First-principles data

We ran DFT (r2SCAN) on tetragonal BeCu2SiS4 in No. 121 (biaxially strained by +3% in the (100) plane) and found that its static relative permittivity is 8.8.
We ran DFT (PBEsol) on rhombohedral ScAl2CNO in No. 166 (uniaxial [11-20] strain of +1.5%) (remark: without LO-TO splitting) and found that its highest Γ-point phonon frequency is 747 cm⁻¹.
When orthorhombic La2Al2O2Se3S in No. 26 is calculated with DFT (PBEsol), the cell volume per atom is 19.0 Å³ per atom.
When Ca6HfSe7S in I4mm is calculated with hybrid DFT (HSE06), the calculated E_gap is 2.78 eV.
When trigonal Pb2MgS3 in No. 164 is calculated with DFT (r2SCAN), the CBM effective mass is 0.30 m_0.
In the lab, unstrained ScPd2Sn (Fm-3m) shows an electron–phonon coupling constant of 0.52 (polycrystal, by McMillan's formula, inverted McMillan formula from Tc and the Debye temperature). In the lab, unstrained ScPd2Sn (Fm-3m) shows a resistivity of 86.38 μΩ cm (polycrystal, 300 K, ac van der Pauw four-probe). When full-Heusler ScPd2Sn (uniaxial [001] strain of +3%) is calculated with DFT (r2SCAN), the basal-plane resistivity due to electron-phonon scattering at 300 K is 50.89 μΩ·cm, the c-axis electron-phonon resistivity at 300 K is 46.40 μΩ·cm, the λ_e-ph is 0.783 and the conduction-electron mean free path at 300 K is 3.538 nm.
We ran r2SCAN+D3(BJ) on Ti3S4Se2 in P3m1 and found that its E_form is -1.50 eV atom⁻¹.
We ran DFT (PBEsol) on tetragonal Mn3WV8 in No. 115 and found that its incompressibility is 187 GPa.
We ran hybrid DFT (HSE06) on tetragonal YCuMnGe2 in No. 119 (uniaxial [110] strain of -1.5%) (remark: without LO-TO splitting) and found that its highest Γ-point phonon frequency is 259 cm⁻¹.
When orthorhombic TeSe2 in No. 65 is calculated with MS-PBEl (remark: doubtful: it includes the strain energy of another functional's geometry), the E_form is 0.10 eV atom⁻¹.
We ran optB88-vdW on cubic Mg3Sr in No. 225 and found that its E_form is -0.04 eV atom⁻¹.
We ran HISS on cubic MgYCuZn in No. 216 and found that its cell volume per atom is 19.3 Å³ per atom.
We ran r2SCAN+rVV10 on ZnHg5Se2Te4 in Cm (at 2 GPa) and found that its cell volume per atom is 30.4 Å³ per atom.
We ran DFT (PBEsol) on tetragonal BeCdO2 in No. 122 and found that its cell volume per atom is 10.4 Å³ per atom.
We ran PBEsol+DMFT on trigonal Rb2AgRhH6 in No. 164 and found that its largest lasting magnetic moment of any d shell in the paramagnetic regime is 0.030 Bohr magnetons and its largest equal-time local magnetic moment of any d shell is 1.067 Bohr magnetons.
We ran optB88-vdW on rhombohedral Pb4HgSe3Te2 in No. 160 and found that its cell volume per atom is 31.8 Å³ per atom.